Au2CSe (space group P1) was studied in r2SCAN+rVV10, where its volume equals 18.2 Å³ per atom. triclinic Cu2NiGeAs3 (space group P-1, No. 2) (spin-unpolarized) was studied in r2SCAN+rVV10, where its volume equals 16.0 Å³ per atom. Within r2SCAN, ZrTi2 (space group P6/mmm) is found to have a volume of 19.6 Å³ per atom. monoclinic SrSbAs2 (space group C2/m, No. 12) was studied in r2SCAN+rVV10, where its volume equals 27.3 Å³ per atom. Within r2SCAN, orthorhombic Ta2TiMgN4 (space group Pmma, No. 51) is found to have a volume of 10.0 Å³ per atom. Within r2SCAN, orthorhombic PtMg2La (space group Cmcm, No. 63) (spin-unpolarized) is found to have a volume of 23.4 Å³ per atom. Within r2SCAN+U+rVV10, CoSnF4 (space group P-1) is found to have a volume of 14.2 Å³ per atom. Within r2SCANh, monoclinic VAsO5 (space group Cc, No. 9) is found to have a volume of 15.8 Å³ per atom. As measured, VAsO5 (P21/c) has a volume of 11.92 Å³/atom (298 K, diffraction). Within r2SCAN, Li4OF2 (space group R-3m) is found to have a volume of 8.9 Å³ per atom. triclinic phosphorus monoxide (PO) (space group P-1, No. 2) was studied in r2SCAN+rVV10, where its volume equals 14.7 Å³ per atom. Within r2SCAN+rVV10, monoclinic Bi2GeS5 (space group C2/c, No. 15) is found to have a volume of 25.3 Å³ per atom. SrTiO2 (space group P4/mmm) was studied in r2SCAN+U, where its volume equals 14.1 Å³ per atom. Within r2SCAN+U, rhombohedral TiScO3 (space group R-3, No. 148) is found to have a volume of 11.2 Å³ per atom. monoclinic GaAu2Si2 (space group P2_1/m, No. 11) was studied in r2SCAN, where its volume equals 19.2 Å³ per atom. Within r2SCAN+U, orthorhombic FeTlO2 (space group Ima2, No. 46) is found to have a volume of 16.2 Å³ per atom. cubic CoAlB3O8H (space group P-43m, No. 215) was studied in r2SCAN, where its volume equals 7.1 Å³ per atom. Within r2SCAN+rVV10, triclinic IrI2Br2 (space group P-1, No. 2) is found to have a volume of 31.4 Å³ per atom. monoclinic NbMg (space group C2/m, No. 12) was studied in r2SCAN, where its volume equals 19.9 Å³ per atom. Within r2SCAN+rVV10, hexagonal RuCrTe3 (space group P-6m2, No. 187) is found to have a volume of 24.5 Å³ per atom. monoclinic Ti2Ag2O5 (space group C2/m, No. 12) (spin-unpolarized) was studied in r2SCAN, where its volume equals 12.4 Å³ per atom. Ca2RhSi (space group P21/c) was studied in r2SCAN, where its volume equals 23.1 Å³ per atom. monoclinic Cr2Fe2O9 (space group C2/m, No. 12) was studied in r2SCAN+U+rVV10, where its volume equals 14.9 Å³ per atom. Within r2SCAN, tetragonal Pt35Pd4Mg (space group I4/m, No. 87) is found to have a volume of 15.2 Å³ per atom. Within r2SCAN+U+rVV10, tetragonal GeW2O7 (space group P4/nmm, No. 129) is found to have a volume of 16.6 Å³ per atom.